Simulation summary

[r2SCAN meta-GGA] Sr2Sn (P42/mnm, No. 136): volume = 50 Å³/atom [observed: Sr2Sn (Pnma): volume = 37.94 Å³/atom (diffraction)]
[r2SCAN meta-GGA] KErBr4 (P2/c, No. 13): density = 3.93 g/cm³, energy above competing phases = 21 meV/atom
[DFT (PBE)] CsRu2P2 (I4/mmm, No. 139): volume = 23 Å³/atom
[r2SCAN meta-GGA] K7AgSc8Cl16F16 (Fmm2, No. 42): density = 2.52 g/cm³, energy above competing phases = 10 meV/atom, cohesive energy = 4.71 eV/atom
[r2SCAN meta-GGA] SrZnF4 (I41/a): volume = 14 Å³/atom [observed: volume = 14.42 Å³/atom (diffraction)]
[r2SCAN meta-GGA] ZnGa2ZrN4 (R3m, No. 160): electron effective mass = 0.92 m_e
[r2SCAN meta-GGA] Sr3Sn4Se7 (P1, No. 1): density = 5.11 g/cm³, energy above competing phases = 33 meV/atom, cohesive energy = 3.83 eV/atom
[HSE06 hybrid DFT] La2O2Se (I4/mmm, No. 139): computed least direct gap = 3.57 eV
[r2SCAN meta-GGA] ZrSb (Cmcm, No. 63) (remark: the magnetic order is undecided): magnetic moment = 0.1 μB/atom
[VASP (PBE) and PyCCE] NV⁻ center in 3C-SiC with 1.1% ¹³C and 4.7% ²⁹Si under (+2, +2, +2)% strain: contact coupling a of ¹³C at C1 = 34.2 MHz, nuclear memories per centre = 0.556, Ramsey time T2* = 2.47 µs
[DFT (PBE)] AuMoS2 (P-6m2, No. 187): magnetic moment = 0.0 μB/atom
[our DFT code (PBEsol)] ZrO2: monoclinic ZrO2 with 1 N, 1 Ti and 1 H added, and 1 Zr removed, in charge state −2, structure 9dc552: energy from the start = -2.29 eV
[r2SCAN meta-GGA] Na3PO4 (I-43m, No. 217): density = 2.88 g/cm³, cohesive energy = 4.53 eV/atom [observed: Na3PO4 (P-421c): cohesive energy = 3550.7 kJ/mol, or 4.6 eV per atom (298 K)]
[VASP (PBE+U)] Ca in Al17Ga19N36: level above the valence edge = 0.9893 eV, log10 of the hole capture coefficient = -6.69 cm³/s, luminescence energy = 2.75 eV, radiative electron capture coefficient = 0.188 10⁻¹³ cm³/s
[HSE06 hybrid DFT] Pr6O6S5 (Amm2, No. 38): formation energy = -2.8 eV/atom
[r2SCAN meta-GGA] LiPmF4 (I41/a, No. 88): elongation of the equilibrium shape = 1.27, flatness of the equilibrium shape = 1, mean surface energy of the equilibrium shape = 0.65 J/m², formation energy of a 5 nm particle = -3.971 eV per atom
[r2SCAN meta-GGA] MgTiW3N6 (P-31m, No. 162): magnetic moment = 0.0 μB/atom
[our DFT code (PBEsol)] Si: silicon with 3 N and 1 Si added, in charge state +1, structure c219aa: energy from the start = -0.37 eV
[BEEF-vdW] LiCuTa2S4 (R-3m): volume = 17 Å³/atom
[r2SCAN meta-GGA] PbSnF6 (R-3, No. 148): volume = 13 Å³/atom
[the study of a defect (r²SCAN+rVV10, against HSE06's band edges)] CsNaS (P4/nmm, No. 129), hydrogen in an interstitial position: defect's formation energy in mid-gap, under the growth that favours it = 1.58 eV
[r2SCAN meta-GGA] CaIr2Si2 (I4/mmm, No. 139), (001) facet, same facet, different termination: surface energy = 1.4 J/m2
[VASP (PBEsol with hybrid band edges)] GaAs, doped with 10^19.3 cm⁻³ Zn, grown at 900 °C with anion share 0.7: log10 of the holes per cm³ = 19.30, supersaturation = -0.475 eV
[r2SCAN meta-GGA] MoS2: monolayer MoS2 with 1 H added and 3 Mo removed, structure 856c11: energy from the start = -2.35 eV
[our DFT code (r²SCAN, Freysoldt)] threefold vacancy beside La in polar HfO2 at Δμ(O) = −3 eV: depth of the first electron = 1.78 eV, relaxation energy of the first electron = 0.984 eV, binding energy = 1.89 eV
[our DFT code (PBEsol)] Al2O3: α-Al2O3 with 1 Mg and 2 H added, and 1 Al removed, in charge state +1, structure f0f19e: energy from the start = -0.54 eV
[r²SCAN+U] rhombohedral La2NiMnO6: magnetic moment = 0.5 μB/atom [observed: La2NiMnO6 (P21/c): net moment = 0.495 μB/atom (roughly, at 5 K, from the saturation magnetisation, on a polycrystal)]
[r2SCAN meta-GGA] Li2PtAl (F-43m, No. 216), face: (1 1 0), rich: Li: surface energy of the lowest termination of (110) where Li is richest = 0.74 J/m²
[DFT (PBE)] Cu Σ11(113) GB with B solute: work of separation = 3.02 J/m², segregation energy = -1.08 eV per solute, segregation energy of the least bound solute = -1.08 eV, boundary expansion = 0.241 Å
[an optimally tuned hybrid with spin-orbit coupling] HfSnO4 (Cmmm, No. 65): computed band gap = 4.9 eV
[r²SCAN+rVV10] Ba2Sb2O5 (P21/c): magnetic moment = 0.0 μB/atom
[r2SCAN meta-GGA] NaInSi2O6 clinopyroxene: density = 4.13 g/cm³, energy above competing phases = -30 meV/atom, cohesive energy = 5.62 eV/atom [observed: density = 4.13 g/cm³ (pyroxene, calculated from X-ray cell)]